Computed values

1. lutetia (Lu2O3) in No. 167: DFT-r2SCAN atomic volume 13.7 Å³ per atom; vs experimental value: Lu2O3 (I213): volume 13.94 Å³/atom (diffraction)
2. ordered AuCl0.5I0.5 in No. 156: DFT-PBEsol atomic volume 28.9 Å³ per atom
3. ordered In0.5Al0.5Sb in No. 160: DFT-PBE atomic volume 32.9 Å³ per atom
4. AgLi2F3 (silver lithium fluoride) in No. 139: DFT-PBEsol atomic volume 11.7 Å³ per atom
5. ordered SrHf0.5Ti0.5O3 in No. 87: MACE-MPA-0 (machine-learned potential) atomic volume 13.1 Å³ per atom
6. ordered In0.5Al0.25Ga0.25As0.75Sb0.25 in No. 38, Amm2 order with 100% unlike pairs: DFT-PBEsol atomic volume 26.8 Å³ per atom
7. tetragonal BaC2 in I4/mmm: DFT-r2SCAN atomic volume 23.2 Å³ per atom
8. Cu3Ni3In2Sb2 in Pmm2, -2.4% biaxial strain in the (001) plane: DFT-PBEsol atomic volume 15.6 Å³ per atom